Crystal  Symmetry  Theory  Volume [Å³ per atom]  experiment
V  Im-3m  MEAM (force field)  13.9  volume 13.89 Å³/atom (diffraction)